orthorhombic CsPbBr₃, on the r2SCAN+rVV10 structure / LC-ωPBE / computed E_gap 6.86 eV
Cs2HgSe2 (space group Pbam), on the r2SCAN+rVV10 structure / PBE0 / computed E_gap 3.54 eV; vs measured: band gap = 2.9 eV (powder, diffuse reflectance)
BN (space group F-43m) / B3LYP / computed E_gap 6.54 eV; vs measured: band gap = 6.0 eV (cubic)
zinc-blende GaAs (space group F-43m), on the r2SCAN structure / G0W0 from HSE06 / computed E_gap 1.66 eV; vs measured: band gap = 1.4 eV (zincblende)
InI (space group Cmcm) / PBE / computed E_gap 1.39 eV
TlTaS₃ (space group Pnma), on the r2SCAN structure / LC-ωPBE / computed E_gap 5.41 eV; vs measured: optical gap = 0.78 eV (at an unstated temperature)
CsSnI₃ (space group Pnma) / PBE (remark: it relaxed far from the starting structure) / computed E_gap 0.84 eV
CuAlTe2 (space group I-42d) / vdW-DF3-opt2 / computed E_gap 1.06 eV; vs measured: band gap = 2.06 eV (chalcopyrite, 300 K)
ZnS₂ (space group Pa3̄) / PBEsol / computed E_gap 1.30 eV; vs measured: band gap = 2.7 eV
Sr₃Ga₃TaSi₂O₁₄ (space group P321) / HSE06, corrected for spin-orbit coupling / computed E_gap 5.80 eV
Tl₂Cu₂SnS₄ (space group Ibam) / HSE06 / computed E_gap 1.28 eV; vs measured: band gap = 1.4 eV (powder)
wulfenite (PbMoO₄) / BLYP / computed E_gap 2.94 eV
m-HfO₂, on the r2SCAN structure / G0W0 from PBE / computed E_gap 5.94 eV; vs measured: band gap = 5.8 eV (monoclinic)
PbBi₂S₄ (space group Pnma) / HSE06, corrected for spin-orbit coupling (remark: it relaxed far from the starting structure) / computed E_gap 1.03 eV
vacancy-ordered double perovskite Cs2SnBr6 (space group Fm-3m), on the r2SCAN+rVV10 structure / G0W0 from HSE06 / computed E_gap 3.80 eV
TlCr₅Se₈ (space group C2/m) / LAK / computed E_gap 0.70 eV
NaCeP₂Se₆ (space group P2₁/c) / r2SCAN0 / computed E_gap 3.97 eV
K₃CdB₅O₁₀ (space group P2₁/c) / revPBE (remark: it relaxed far from the starting structure) / computed E_gap 3.68 eV
Na₃MoO₄Cl (space group P4/nmm), on the r2SCAN structure / r2SCAN0 / computed E_gap 6.96 eV
RuSe2 (space group Pa-3), on the r2SCAN structure / PBE0 / computed E_gap 1.94 eV; vs measured: band gap = 0.9 eV
Dy2O3 (space group Ia-3) / HSE06+D3 (remark: 4f levels left out) / computed E_gap 5.59 eV; vs measured: band gap = 4.9 eV
monoclinic WO₃ (space group P2₁/c), on the r2SCAN structure / DD-r2SCANH with spin-orbit coupling / computed E_gap 3.36 eV; vs measured: band gap = 2.8 eV (monoclinic)
CsHoZnTe₃ (space group Cmcm), on the r2SCAN+rVV10 structure / HSE06 (remark: 4f levels left out) / computed E_gap 2.04 eV; vs measured: band gap = 2.12 eV (orthorhombic, approximate)
pyrochlore Y₂Ti₂O₇ (space group Fd3̄m), on the r2SCAN structure / TASK / computed E_gap 3.64 eV